HSE06 run on Mo2SeS3 in P-6m2 finished: calculated band gap = 1.2 eV [experimental value: Mo2SeS3 (alloy, P63/mmc): optical gap 1.79 eV (1 layer, photoluminescence)]
HSE06 run on Mn7Sn(PO4)12 in P1 finished: calculated band gap = 0.4 eV
r²SCAN run on BaZn(SeO3)2 in P21/c finished: calculated band gap = 4.7 eV [experimental value: BaZn(SeO3)2 (phase not stated): optical gap 3.8 eV (monoclinic)]
HSE06 run on Tb2B2C3 in Cmmm (remark: 4f levels left out) finished: calculated band gap = 0.0 eV
HSE06 run on Ca2CeThP4 in P2/m finished: calculated band gap = 1.0 eV
HSE06 run on VCrRuGa in F-43m finished: calculated band gap = 0.0 eV
HSE06 run on C4H6N4 in C2/c finished: calculated band gap = 3.1 eV
r²SCAN run on Ag3Zn7Al in P3m1 finished: calculated band gap = 0.0 eV
HSE06 run on MnCr2NbO8 in Cmmm finished: calculated band gap = 1.0 eV
HSE06 run on Tl3SbSe3 in P213 finished: calculated band gap = 1.5 eV
HSE06 run on Sr3SiP4 in Pnma finished: calculated band gap = 1.9 eV
r²SCAN run on Pd3AuSb8 in R-3 finished: calculated band gap = 0.0 eV
HSE06 run on LaSbF8 in P21/m finished: calculated band gap = 6.4 eV
r²SCAN run on Ti4C2P in Cmcm finished: calculated band gap = 0.0 eV
HSE06 run on C12H10BiCl3N2 in P-1 finished: calculated band gap = 3.1 eV
HSE06 run on LiBaHoTe3 in Cmcm (remark: 4f levels left out) finished: calculated band gap = 1.5 eV
HSE06 run on CoIr3 in Pm-3m finished: calculated band gap = 0.0 eV
HSE06 run on SrMo2O5(SeO3)2 in P-1 finished: calculated band gap = 3.7 eV
r²SCAN run on Y2ZnAl2 in Immm finished: calculated band gap = 0.0 eV
r²SCAN run on HgAuO2 in P-1 finished: calculated band gap = 0.6 eV
r²SCAN run on K7BaY2B15O30 in R32 finished: calculated band gap = 5.0 eV
r2SCAN+rVV10 run on C19H17NS2 in P-1 finished: calculated band gap = 3.2 eV
HSE06 run on CoMn2RuN4 in P1 finished: calculated band gap = 0.0 eV
r²SCAN run on NdPdSb in P63/mmc (remark: 4f levels left out) finished: calculated band gap = 0.0 eV
r²SCAN run on Ca2CrNi3P4 in P-4m2 finished: calculated band gap = 0.0 eV
HSE06 run on C10H24Br3HgN in P-1 finished: calculated band gap = 4.0 eV
HSE06 run on Na2Co(HPO3)2 in P212121 finished: calculated band gap = 4.9 eV
HSE06 run on Y2PdSi2 in C2/m finished: calculated band gap = 0.0 eV
r2SCAN+rVV10 run on C9H5ClCrO3 in P212121 finished: calculated band gap = 3.1 eV
HSE06 run on Er2NCl3 in C2/m (remark: 4f levels left out) finished: calculated band gap = 3.1 eV
HSE06 run on C3H10Cl2N2 in P21/c finished: calculated band gap = 6.4 eV
r²SCAN run on RbNaSeO4 in P63 finished: calculated band gap = 4.5 eV